Calculations on CaCu5-type YNi₅ ((0001) biaxial strain, ε = +3%) with DFT (PBE) yield a magnetization M of 0.22 μ_B/atom.
Calculations on Cs₂CuCl₄ [No. 139] with DFT (PBE) yield a magnetization M of 0.09 μ_B/atom. In the lab, it shows a saturation moment per atom of 0.1557 μB (tetragonal layered, in the basal plane, 2 K, SQUID magnetization).
Calculations on Fe₃CoPdAu [No. 38] (using the Fe₃CoPdNi cell parameters) with DFT (PBE) yield a magnetization M of 1.66 μ_B/atom.
Calculations on NiPO4 [P3121] with DFT (r2SCAN) yield a magnetization M of 0.50 μ_B/atom.
With DFT (r2SCAN), we obtain for ZrTi2TaVN5 [Imm2] (-4.5% uniaxial strain along [001]) a magnetization M of 0.18 μ_B/atom.
With DFT (r2SCAN), we obtain for Pb3NiRhO6 [R-3c] a magnetization M of 0.09 μ_B/atom.
Calculations on KCuMnS₂ [No. 119] with PW91 yield a magnetization M of 1.00 μ_B/atom.
With DFT (PBE), we obtain for Co₃Ni₃Cd₂C₂ [No. 99] ((110) biaxial strain, ε = +1.5%) a magnetization M of 0.12 μ_B/atom.
With DFT (PBEsol), we obtain for MnFe2Al [I4/mmm] (+1% biaxial strain in the (100) plane) a magnetization M of 0.00 μ_B/atom. When unstrained MnFe2Al (L2_1, Fm-3m) is measured, the saturation moment per atom is 0.395 μB.
With WC, we obtain for WCo₂Si [No. 225] a magnetization M of 0.23 μ_B/atom.
Calculations on LiCNi₃ [No. 221] (using the MgCNi₃ cell parameters) with DFT (PBE) yield a magnetization M of 0.14 μ_B/atom.
With optB88-vdW, we obtain for PbCrO₃ [No. 221] (using the PbVO₃ cell parameters) a magnetization M of 0.40 μ_B/atom.
With PBE+U, we obtain for LiFeOF₂ [No. 15] a magnetization M of 0.00 μ_B/atom.
Calculations on MgAg₂FeF₇ [No. 46] with PBE+U yield a magnetization M of 0.00 μ_B/atom.
Calculations on CdNiCl₄ [No. 82] (using the CdZnCl₄ cell parameters) with PBE+U yield a magnetization M of 0.33 μ_B/atom.
With AM05, we obtain for FeNiB₂ [No. 38] (uniaxial [010] strain of -2%) a magnetization M of 0.16 μ_B/atom.
Calculations on ilmenite-type MnSnO₃ ((0001) biaxial strain, ε = +1.5%) with hybrid DFT (HSE06) yield a magnetization M of 0.00 μ_B/atom.
With DFT (PBEsol), we obtain for EuGaAl₃ [No. 119] ((001) biaxial strain, ε = -2%) a magnetization M of 1.39 μ_B/atom.
Calculations on MnSe₂ [No. 205] (FM) with DFT (LDA) yield a magnetization M of 0.34 μ_B/atom. Experiment gives MnSe2 (P-3m1) a saturation moment per atom of 1.3 μB (monolayer, film, approximate, MBE-grown on GaSe-seeded GaAs).
Calculations on Fe₄CoNi₃ [No. 139] (uniaxial [001] strain of +3%) with WC yield a magnetization M of 1.68 μ_B/atom.
Calculations on MnFeNi [No. 42] with DFT (PBEsol) yield a magnetization M of 0.00 μ_B/atom.
With DFT (r2SCAN), we obtain for Li2Mn3GaO8 [R-3m] a magnetization M of 0.57 μ_B/atom.
Calculations on Mn₃PtN [No. 115] ((001) biaxial strain, ε = -3.6%) with DFT (PBEsol) yield a magnetization M of 0.00 μ_B/atom.
With rSCAN, we obtain for a sheet of VSSe a magnetization M of 0.32 μ_B/atom.
Calculations on IrCoAl₂ [No. 123] (uniaxial [110] strain of -2%) with DFT (PBEsol) yield a magnetization M of 0.04 μ_B/atom.
With DFT (PBE), we obtain for FePtNi₄ [No. 156] ((0001) biaxial strain, ε = -1%) a magnetization M of 0.89 μ_B/atom.
Calculations on YVGe₃ [No. 65] with DFT (PBE) yield a magnetization M of 0.00 μ_B/atom.
Calculations on TaVSe₂Te₂ [No. 187] (using the TaNbSe₂Te₂ cell parameters) with PBE+D3(BJ) yield a magnetization M of 0.16 μ_B/atom.
With DFT (PBE), we obtain for an atomically thin sheet of VSn₂S₆ a magnetization M of 0.11 μ_B/atom.
Calculations on Th₂Co₁₇ [No. 166] (uniaxial [11-20] strain of +3%) with DFT (LDA) yield a magnetization M of 1.17 μ_B/atom. When unstrained Th2Co17 (Th2Zn17 type, R-3m) is measured, the saturation moment per atom is 1.27 μB (0 K).
Calculations on BaSrV₂O₆ [No. 187] with DFT (LDA) yield a magnetization M of 0.05 μ_B/atom.
With PBE+U, we obtain for Sr₂GdAs₆ [No. 14] a magnetization M of 0.85 μ_B/atom.